[PBE] HfZrC2 (R-3m), at 5 GPa: a-axis lattice constant = 3.286 Å, unit cell dimension c = 16.09 Å, ρ = 9.725 g/cm^3, mean nearest-neighbour distance = 2.318 Å, shortest Zr–neighbor distance in the first coordination shell = 2.334 Å, maximum first-shell Zr–neighbour separation r_max = 2.334 Å
[PW91] Ba2RuTaO6 (P4/mmm): average DOS within approximately ±0.2 eV of the Fermi level = 0.280 states/eV per atom, spin polarization P close to the Fermi level = -34.94 %, highest spin magnetic moment among all atomic sites = 0.720 μB
[r²SCAN+rVV10] In5GaS6, sheet (remark: doubtful): ionization energy = 6.52 eV
[LDA] VSn2S6 (P-3m1), -2% biaxial strain in the (0001) plane: highest spin magnetic moment among all atomic sites = 1.291 μB
[PET-OMat-S (machine-learned potential)] IrCoNi2Si4 (Pm): formation energy per atom = -0.54 eV per atom
[PBE+U] KCrSi3O8 (P-1): formation energy per atom = -2.94 eV per atom
[PBEsol] ordered Na2Mo0.5W0.5O4 (F-43m): average volume per atom = 13.5 Å³/atom
[PBE] PbSnAs2 (R3m): average DOS within approximately ±0.2 eV of the Fermi level = 0.510 states/eV per atom
[PBEsol] indium monoselenide (InSe) (I4/mcm): average volume per atom = 26.2 Å³/atom
[LDA] wurtzite-derived orthorhombic zinc tin nitride (Pna21): average volume per atom = 13.2 Å³/atom
[PBEsol] Ba3Sn2RuO9 (P-3m1): average volume per atom = 13.6 Å³/atom
[PBE] cubic barium titanate: calculated smallest valence-to-conduction band gap at the same k-point = 1.866 eV [experiment: band gap = 3.41 eV (thermal gap from high-temperature equilibrium conductivity (above 600 C), conductivity minimum vs PO2)]
[r²SCAN] Zn3TlPAs2 (P-6m2), +1% biaxial strain in the (0001) plane: average DOS within approximately ±0.2 eV of the Fermi level = 0.511 states/eV per atom, total energy per atom referenced to zero strain = 1.493 meV/atom, average in-plane normal stress (+ tensile, − compressive) = 0.869 GPa
[MACE-MPA-0 (machine-learned potential)] CuVTeSe (Pmm2) (remark: doubtful: it relaxed to a cell whose proportions differ from the given one's by over 8%): G_Hill = 8.47 GPa, Young's modulus E in the Hill approximation = 23.94 GPa, νH = 0.413, polycrystalline longitudinal sound velocity = 3.292 km s⁻¹, shear sound speed (polycrystalline) = 1.266 km s⁻¹, Debye temperature from elastic constants = 145.7 K
[PBE] ordered In0.25Al0.5Ga0.25P0.25As0.75 (Pm), +1.5% biaxial strain in the (001) plane, other dimensions held (remark: doubtful): hole conductivity effective mass (directional harmonic mean) = 0.127 m_0
[HSE06@PBE] K2BiNbO6 (Fm-3m): calculated electronic band gap = 1.78 eV
[PBE] B2PN, two-dimensional (2D) nanosheet, +1.6% uniaxial strain along a shortest lattice vector: calculated electronic band gap = 1.97 eV
[PBE] MgMnO2 (Cm): formation energy per atom = -2.03 eV per atom
[PBE] ordered In0.2Ga0.8N (R3m): average electron effective mass = 0.09 m_0
[r²SCAN+D3(BJ)] K4CdP2 (R-3m), on the lattice of K4ZnP2: calculated smallest valence-to-conduction band gap at the same k-point = 1.482 eV
[LAK] Mn2FePt3 (Pmmm) (remark: not the ground state): average DOS within approximately ±0.2 eV of the Fermi level = 0.396 states/eV per atom, spin polarization P close to the Fermi level = -35.75 %, highest spin magnetic moment among all atomic sites = 3.975 μB
[r²SCAN+rVV10] TaMoAs2Cl2 (P-6m2), on the lattice of TaMoP2Cl2: calculated electronic band gap = 0.00 eV
[PBE0@PBE] Al3As2Sb (P3m1), +1% biaxial strain in the (0001) plane: calculated smallest valence-to-conduction band gap at the same k-point = 1.637 eV
[AM05] ordered Cd0.5Zn0.5Te (P-4m2): hole conductivity effective mass (directional harmonic mean) = 0.169 m_0
[GW (G₀W₀@PBE)] BaSnTi2O6 (Amm2): calculated smallest valence-to-conduction band gap at the same k-point = 3.612 eV
[PBE] RbO3Cl (R3m): lowest q = 0 optical phonon frequency ν_opt (minus sign if imaginary) = 71.60 cm⁻¹, mean electronic dielectric constant ε∞ = 2.297, orientationally averaged refractive index in the long-wavelength limit = 1.516, optical anisotropy Δn (ne − no) = -0.119 [experiment: refractive index = 1.484 (powder, at 589 nm, along c, grain immersion in white light)]
[MACE-MPA-0 (machine-learned potential)] YCuNi4 (Cmmm): incompressibility = 136 GPa
[optB88-vdW] PbSiGe2 (P3m1), -2.25% uniaxial strain along [0001]: average DOS within approximately ±0.2 eV of the Fermi level = 0.125 states/eV per atom
[PBE] La2YAl3O9 (Cmmm), +1.2% biaxial strain in the (001) plane: total energy per atom referenced to zero strain = 3.269 meV/atom, average in-plane normal stress (+ tensile, − compressive) = 4.227 GPa
[HSE06@PBE] InGa3Al2N6 (R3), +3% biaxial strain in the (0001) plane: calculated electronic band gap = 2.77 eV
[PBE+D3(BJ)] ordered W0.5Mo0.5O2 (P-6m2), +1% uniaxial strain along [1-100]: a-axis lattice constant = 2.835 Å, unit cell dimension c = 9.991 Å, ρ = 8.262 g/cm^3, mean nearest-neighbour distance = 2.038 Å, shortest O–neighbor distance in the first coordination shell = 2.033 Å, maximum first-shell O–neighbour separation r_max = 2.053 Å
[r²SCAN] MgCd2SnO4 (P3m1): average DOS within approximately ±0.2 eV of the Fermi level = 0.050 states/eV per atom